Task: estimate the PBEsol result for CuGaInO<sub>4</sub> in R3m (uniaxially strained by -2% along [0001]).
Answer: net magnetic moment 0.1 μB per atom

Q: What does PBE give for In<sub>6</sub>Ni<sub>3</sub>La in Pmmn?
A: The net magnetic moment is 0.0 μB per atom.

Task: estimate the AM05+U result for ordered PbZr<sub>0.5</sub>Ti<sub>0.5</sub>O<sub>3</sub> in Pmm2 (+2.4% biaxial strain parallel to (010)).
Answer: volume 14 Å³ per atom

Q: What does MACE-MPA-0 (machine-learned potential) give for Zr<sub>2</sub>BiKO<sub>6</sub> in I-42m?
A: The formation energy is -2.7 eV per atom.

Task: estimate the PBEsol result for CoK<sub>2</sub>I<sub>4</sub> in P2<sub>1</sub>/m (-0.8% biaxial strain parallel to (001)) (remark: doubtful).
Answer: mean electron effective mass 2.31 electron masses

Task: estimate the r2SCAN result for a 2D sheet of Sn<sub>2</sub>HfS<sub>5</sub>Se (biaxial strain ε<sub>∥</sub> = +1.5%).
Answer: electron affinity 5.6 eV

Task: estimate the SevenNet-0 (machine-learned potential) result for GdAlO3 in P3m1.
Answer: shear modulus (Hill average) 24.11 GPa, Young's modulus (Hill average) 61.75 GPa, elastic constant C11 183.7 GPa, elastic constant C12 95.18 GPa, elastic constant C13 29.09 GPa and elastic constant C33 18.05 GPa
Experiment gives GdAlO3 (perovskite, Pnma) a shear modulus of 120 GPa (isotropic aggregate value).

Task: estimate the PBEsol result for ScInO<sub>3</sub> in R3c (under an applied pressure of 20 GPa).
Answer: change in volume -9.226 %

Task: estimate the WC result for CsO in Immm (+3% uniaxial strain along [001]).
Answer: mean electron effective mass 0.59 electron masses

Task: estimate the PBE+D3(BJ) result for PtW<sub>3</sub>S<sub>2</sub>Se<sub>6</sub> in P3m1.
Answer: volume 19 Å³ per atom

Task: estimate the LDA result for ordered Sr<sub>0.5</sub>Ca<sub>0.5</sub>RuO<sub>3</sub> in I-42m.
Answer: density of states within about 0.2 eV of the Fermi level 0.777 states/eV per atom, spin polarisation near the Fermi level -12.39 % and largest spin moment on one atom 0.833 μB

Q: What does LDA give for lithium zinc antimonide (LiZnSb) in P6<sub>3</sub>mc?
A: The lattice constant a is 4.328 Å, the lattice constant c is 7.004 Å, the density is 5.672 g/cm³, the mean distance to the nearest neighbour is 2.668 Å, the shortest distance from Sb to its first shell of neighbours is 2.631 Å and the longest distance from Sb to its first shell of neighbours is 3.169 Å.
Experimentally, LiZnSb (P63mc) has a = 4.42 Å and a density of 5.222 g/cm³ (GaGeLi type).